First-principles data

formula	symmetry	experiment	functional	V/N [Å^3/atom]
tetragonal barium manganese arsenide	I4/mmm, tetragonal	-	r2SCAN+rVV10	22.9
rhombohedral InGa2Ge3	R3m, rhombohedral	-	r2SCAN	23.3
V5Ge3	P4/mmm	V5Ge3 (P63/mcm): volume 14.23 Å³/atom (diffraction)	r2SCAN	14.1
Ti7Mo3Te16	Cm	-	r2SCAN	26.0